Simulation summary

With optB88-vdW, we obtain for a 2D sheet of BiSbS3 (both in-plane lattice constants changed by -0.8%) a mean in-plane stress (σ_xx + σ_yy)/2 (negative in compression) of -0.765 N/m.
With PBE, we obtain for matlockite-type LaOCl (+3% (001) biaxial strain) an out-of-plane strain normal to (001) of -3.458 %.
Calculations on Fe3SnGe in R3m, No. 160 with r²SCAN yield a magnetization M of 1.41 μB per atom.
Calculations on LaAlO3 in P3m1, No. 156 with PBE yield a volume per atom of 13.8 A^3/atom. Experimentally, LaAlO3 (Pm-3m) has a volume of 11.11 Å³/atom (diffraction).
With PBEsol, we obtain for a 2D sheet of SbVN2Cl2 (both in-plane lattice constants changed by +1.6%) a work function Φ of 5.76 eV.
With PBE, we obtain for Hf2As2S in P-3m1 (remark: doubtful: the gap is so narrow that the bands may be inverted) a hole effective mass m_h* harmonically averaged over directions of 0.263 m₀.
Calculations on TaW3C2 in P63/mmc (-2.25% biaxial strain in the (10-10) plane) with PBEsol yield a density of electronic states g(E) within roughly 0.4 eV on either side of the Fermi level of 0.667 states/eV per atom, a strain-induced change in total energy of 17.40 meV/atom and a ⟨σ_∥⟩ (tension positive) of -8.944 GPa.
Calculations on Sc5InN6 in C2/m with PBE0+D3(BJ)-ATM yield a calculated lowest direct band-gap energy E_dir of 2.581 eV.
With PET-OMAD-S (machine-learned potential), we obtain for ordered Al0.5Ga1.5O3 in R3, No. 146 (+1% (0001) biaxial strain) a volume per atom of 9.5 A^3/atom.
Calculations on NbW2Mo in P2/m, No. 10 (-1% (001) biaxial strain) with r²SCAN yield a calculated band-gap energy of 0.00 eV.
Calculations on WMo2N3 in P-6m2, No. 187 (ε = -3% along [0001], all other strain components zero) with SevenNet-l3i5 (machine-learned potential) yield a strain-induced change in total energy of 18.53 meV/atom and a uniaxial stress (tension positive) of -19.87 GPa.
With SevenNet-0 (machine-learned potential), we obtain for CdMn3Te4 in P-3m1, No. 164 (remark: not the ground state) a K_0 of 35 GPa.
Calculations on Ag2NiGeO4 in Pc with r²SCAN yield a maximum local spin moment of 1.670 μB.
With PET-OMAD-S (machine-learned potential), we obtain for M-YTaO4 in C2/c, No. 15 a G_H of 76.53 GPa, a Hill-averaged Young's modulus of 197.9 GPa, a VRH Poisson's ratio of 0.293, a longitudinal sound velocity v_l (polycrystalline) of 5.842 km/s, an isotropic aggregate V_S of 3.163 km/s and a Debye characteristic temperature from elastic data of 458.0 K. Experimentally, YTaO4 (P2/c) has a Young's modulus of 182 GPa (film, nanoindentation).
Calculations on Ge2Sn9C in P3m1 with PET-MAD-S 1.6 (machine-learned potential) (remark: without LO-TO splitting) yield a maximum zone-center phonon frequency (no LO-TO splitting) of 539 cm⁻¹.
With PW91, we obtain for KCuMnS2 in I-4m2, No. 119 a maximum local spin moment of 4.138 μB.
Calculations on Ge5Sn7 in P3m1 with MACE-MPA-0 (machine-learned potential) yield a K_0 of 44 GPa.
With PBE+D3(BJ), we obtain for ordered Al0.5In0.5CuO2 in P-3m1, No. 164 (-2.4% (0001) biaxial strain, out-of-plane dimension fixed) (remark: without LO-TO splitting) a maximum zone-center phonon frequency (no LO-TO splitting) of 773 cm⁻¹.
Calculations on Mg3AsBi in Cmme, No. 67 (at a pressure of 2 GPa) with PBE yield a density of electronic states g(E) within roughly 0.2 eV on either side of the Fermi level of 0.254 states/eV per atom.
With WC, we obtain for Ga2AlB3P6 in P3m1 a density of electronic states g(E) within roughly 0.4 eV on either side of the Fermi level of 0.270 states/eV per atom.
With PW91, we obtain for rocksalt YN a K_0 of 161 GPa.
With rigid-ion Morse (force field), we obtain for ordered Mg0.5Zn0.5O in R3m, No. 160 (+1.6% (0001) biaxial strain) a strain-induced change in total energy of 4.379 meV/atom and a ⟨σ_∥⟩ (tension positive) of 3.623 GPa.
Calculations on a sheet of PbO with PBE yield an a of 4.029 angstrom, a mean nearest-neighbour (NN) spacing of 2.344 angstrom, a thickness t measured between outermost atomic centres of 2.397 angstrom, a minimum first-shell coordination distance d_min of O of 2.344 angstrom and a largest O–ligand distance in the first coordination shell of 2.344 angstrom.
With GW (G₀W₀@LDA), we obtain for orthorhombic KNbO3 (ε = +2% along [100], all other strain components zero) a calculated lowest direct band-gap energy E_dir of 4.463 eV.